Crystal & Space group & Case & Functional & Remark & Result & experiment \\
\hline
hexagonal Ta5NbN6 (tantalum niobium nitride) & P-62m & - & PET-OMat-S (machine-learned potential) & - & bulk modulus 310 GPa & - \\
monoclinic LaYO3 (lanthanum yttrium oxide) & P21/m & - & vdW-DF-C09 & - & calculated band gap 3.90 eV & - \\
orthorhombic GeSn3PO7 & Pmm2 & dopants on mutually distant sites & HSE06 & - & net spin moment of the cell 2 μB; largest spin moment on one atom 0.409 μB & - \\
1T-TiSe2 & P-3m1 & - & r2SCAN+D3(BJ) & - & lattice constant a 3.536 Å; lattice constant c 6.039 Å & a = 3.548, c = 5.988 Å (trigonal C6, 298 K) \\
CsTaTe3 & P63/mmc & (10-10) surface, 13.8 Å film & r2SCAN & doubtful: it includes the strain energy of another functional's geometry & surface energy 0.10 J/m² & - \\
brucite MgH2O2 & P-3m1 & sheet, 3 layers & r2SCAN+D3(BJ) & - & mean electron effective mass 0.86 electron masses & - \\
cubic Ru-Al compound Ru3Al & Fm-3m & v_{Ru}^× (next to 4 Al and 4 Ru), supercell of 32 atoms, under aluminum-rich conditions & LDA & - & formation energy 0.30 eV & - \\
rhombohedral Sb2SeTe2 & R3m & 2D slab, 2L & r2SCAN+D3(BJ) & - & hole mass (harmonic mean over directions) 1.257 m_e & - \\
β-Ga2O3(100) & C2/m & slab thickness = 11.9 Å & PBE+D3 & - & electron affinity 4.78 eV & electron affinity = 4 eV (single crystal, (100) face, photoemission spectroscopy) \\
InGa2N3 & P63mc & Zn substituting for In, 1 in 6 & PBEsol & - & substitution energy 0.71 eV & - \\
rhombohedral TaS2 (tantalum sulfide) & R-3m & 2D slab, 4L & vdW-DF2 & - & work function 5.27 eV & TaS2 (P63/mmc): work function = 5.6 eV \\
NbMoSe4 & P-3m1 & neutral Se vacancy (site 3 of 4), 36-atom cell & optB88-vdW & doubtful & density of states within about 0.4 eV of the Fermi level 0.387 states/eV per atom & - \\